Formula & Space group & System & Theory & Result & observed \\
\hline
thallium silver cerium chloride Tl2AgCeCl6 & P21/c & - & r2SCAN+U & electron occupation of the 4f subshell per cerium atom 1.2; DOS-weighted average of E − E_VBM over occupied Ce 4f states -0.16 eV; electron occupation of the 3p subshell per chlorine atom 5.4; DOS-weighted average of E − E_VBM over occupied Cl 3p states -3.12 eV & - \\
intermetallic MgHf2Pd2 & P4/mbm & - & r²SCAN & resistivity × MFP, worst axis 24.1 ×10⁻¹⁶ Ω m² & - \\
intermetallic TaIrCuGa & F-43m & - & r²SCAN & Ir–Ga nearest-neighbor distance 2.66 angstrom; Ta–Cu nearest-neighbor distance 2.66 angstrom & - \\
intermetallic Zr3Ir2Pd & Cmmm & - & r²SCAN & resistivity × MFP, worst axis 14.9 ×10⁻¹⁶ Ω m² & - \\
Sc5Ge2Bi & I4/mcm & - & r²SCAN & ⟨V_Bader⟩(Sc) 13.9 Å3; ⟨V_Bader⟩(Ge) 30.0 Å3; ⟨V_Bader⟩(Bi) 41.5 Å3 & - \\
intermetallic VAu2 & Immm & - & r²SCAN & max. atomic-sphere spin moment ms 2.21 μB & - \\
sodium strontium plutonium telluride NaSrPu2Te4 & P2/m & - & r2SCAN+rVV10 & volume 33.9 Å³/atom & - \\
intermetallic Mg2IrPd & Fm-3m & - & r²SCAN & Ir-5d N(EF) per eV per Ir atom 0.63; Pd-4d N(EF) per eV per Pd atom 0.24 & - \\
cesium sodium gold fluoride Cs2NaAu3F12 & R-3 & - & r2SCAN shifted to the HSE06 gap & direct absorption edge (α = 1 μm⁻¹) 4.80 eV; computed optical absorption onset relative to Eg 0.07 eV; direct absorption edge (α = 10 μm⁻¹) 6.68 eV; direct optical absorption coefficient α at λ = 589 nm 0.00 per μm; ideal solar cell efficiency η (thickness L = 0.5 μm, direct absorption) 0.0 % & - \\
intermetallic Ca4PtZn & C2/c & - & r²SCAN & σ_abs/V for a small spherical nanoparticle in water at λ = 400–700 nm 56 μm²/μm³; σ_abs/V for a small spherical nanoparticle in water at λ = 700–1350 nm 5.3 μm²/μm³ & - \\
V2Zn & P21/m & - & r²SCAN & Js 0.35 T; DOS spin polarization at EF -3 % & - \\
PdH6C4O4 & P21/m & - & r2SCAN+rVV10 shifted to the HSE06 gap & static index of refraction (electronic only) 1.67; ion-clamped dielectric constant 2.79; index of refraction at 589 nm 1.70; long-wavelength birefringence 0.070; optical birefringence at 589 nm 0.071; direct absorption edge (α = 1 μm⁻¹) 4.69 eV & - \\
scandium osmium chloride Sc4OsCl4 & C2/c & - & r²SCAN & B/G ratio 1.79; longitudinal sound velocity vL 4.68 km s⁻¹; transverse speed of sound 2.65 km s⁻¹; vm 2.95 km s⁻¹; Debye temperature TD 314 K; glass limit of κ_lat 0.71 W m-1 K-1 & - \\
Ca8NiZn2 & C2/m & - & r²SCAN & Ca–Ni nearest-neighbor distance 2.77 angstrom; Ca–Zn nearest-neighbor distance 3.04 angstrom & - \\
intermetallic FeCo3 & P4/mmm & - & r²SCAN & shear modulus of elasticity 110 GPa; Young's modulus of elasticity 279 GPa; negative ratio of transverse to axial strain 0.27; mass density 8.64 g/cc; K 204 GPa; elastic anisotropy (universal index) 0.80 & - \\
intermetallic Tm3Rh3Ga8 & Immm & - & r²SCAN & Tm-5d N(EF) per eV per Tm atom 0.57; Rh-4d N(EF) per eV per Rh atom 0.67; Ga-4s N(EF) per eV per Ga atom 0.032; Ga-4p N(EF) per eV per Ga atom 0.34 & - \\
RbPTeSe3 & C2/m & - & r2SCAN+rVV10 & D(EF) with spin-orbit interaction 0.31 per eV per atom & - \\
Ag4SBr2 & P21/m & - & r2SCAN+rVV10 shifted to the HSE06 gap & static index of refraction (electronic only) 2.44; ion-clamped dielectric constant 5.97; index of refraction at 589 nm 2.75; long-wavelength birefringence 0.156; optical birefringence at 589 nm 0.284; direct absorption edge (α = 1 μm⁻¹) 2.14 eV & - \\
intermetallic NdPdSn & P-62m & 119Sn Mössbauer spectroscopy & r²SCAN & isomeric shift of Sn referred to CaSnO3 or SnO2 1.77 mm/s; electric quadrupole splitting at the tin nucleus -0.82 mm/s; electric field gradient Vzz at Sn 9.75 ×10²¹ V/m²; η of the EFG at Sn 0.29 & - \\
intermetallic Ca6Ni2Cu & Immm & - & r²SCAN & ⟨V_Bader⟩(Ca) 18.9 Å3; ⟨V_Bader⟩(Ni) 35.6 Å3; ⟨V_Bader⟩(Cu) 49.9 Å3 & - \\
lithium cadmium zirconium selenide Li2CdZrSe4 & P2/m & - & r²SCAN & Li–Se nearest-neighbor distance 2.70 angstrom; Zr–Se nearest-neighbor distance 2.71 angstrom; Cd–Se nearest-neighbor distance 2.76 angstrom & - \\
TiPN3 & Amm2 & - & HSE & computed band gap 1.73 eV & - \\
calcium tungsten oxide CaWO4 & I41/a & - & HSE & computed band gap 5.70 eV & - \\
titanium nitride Ti3N & R-3c & - & r²SCAN & volume 13.8 Å³/atom & - \\
CdIn2Se4 & I-42m & - & r2SCAN+rVV10 & electric field gradient Vzz at Se -16.1 ×10²¹ V/m²; η of the EFG at Se 0.52 & - \\
Au(H5O2)(NO3)4·H2O & C2/c & - & r2SCAN+rVV10 & electron DOS effective mass 25 m₀; Nc at room temperature 3.2e+21 cm^-3; energy of the next conduction band above the lowest one 0.00 eV; hole effective mass 25 m₀; hole density-of-states effective mass 12 m₀; valence-band effective DOS at room temperature 1.1e+21 cm^-3 & - \\
C16H13BrN2O3 & Cc & - & HSE & computed smallest valence-to-conduction band separation at the same k-point 3.34 eV; computed fundamental gap including spin–orbit effects 3.18 eV & - \\
ordered VGa0.25Al0.75 & C2/m & - & r²SCAN & electron occupation of the 3p subshell per aluminum atom 2.4; EF-referenced center of mass of the occupied Al 3p partial DOS -3.95 eV & - \\
Be4H7Br & Pmn21 & - & r²SCAN & E_form -0.19 eV/atom & - \\
silver niobium oxide Ag2Nb4O11 & R3c & - & r²SCAN & energy offset between the first and second valence bands 0.00 eV & - \\
tetragonal Rb2TeI6 & - & - & HSE & computed band gap 1.97 eV & optical gap = 1.43 eV (optical) \\
strontium lanthanum zirconium oxide SrLa2ZrO6 & R3 & - & r²SCAN & stiffness coefficient c11 223 GPa; stiffness coefficient c12 119 GPa; stiffness coefficient c13 66.6 GPa; stiffness coefficient c33 118 GPa; stiffness coefficient c44 46.7 GPa; stiffness coefficient c14 3.0 GPa & - \\